Simulation summary

Experimentally, CrB2 (P6/mmm) has a shear modulus of 175 GPa (single crystal, 300 K, rectangular parallelepiped resonance), a Young's modulus of 540 GPa, a Poisson's ratio of 0.207 (300 K, Hill average of measured elastic constants), a density of 5.15 g/cm³ and a bulk modulus of 240.2 GPa (single crystal, 300 K, rectangular parallelepiped resonance). We ran r2SCAN on chromium diboride in P6_3/mmc and found that its G is 252 GPa, its Young's modulus (Y) is 583 GPa, its Poisson's coefficient ν is 0.16, its theoretical density is 5.26 g cm⁻³, its incompressibility K is 285 GPa and its universal anisotropy factor A_U is 0.02.
When Ca2VF8 in C2/m is calculated with r²SCAN+U, the G is 28.9 GPa, the Young's modulus (Y) is 76.8 GPa, the Poisson's coefficient ν is 0.33, the theoretical density is 3.26 g cm⁻³, the incompressibility K is 74.7 GPa and the universal anisotropy factor A_U is 5.7.
We ran r²SCAN+rVV10 on ordered NiTe1.5Se0.5 in C2/m and found that its G is 25.3 GPa, its Young's modulus (Y) is 65.8 GPa, its Poisson's coefficient ν is 0.30, its theoretical density is 7.44 g cm⁻³, its incompressibility K is 46.8 GPa and its universal anisotropy factor A_U is 2.9.
We ran r²SCAN+U on BiCoVO5 in P-1 and found that its G is 32.9 GPa, its Young's modulus (Y) is 83.6 GPa, its Poisson's coefficient ν is 0.27, its theoretical density is 6.07 g cm⁻³, its incompressibility K is 58.4 GPa and its universal anisotropy factor A_U is 1.9.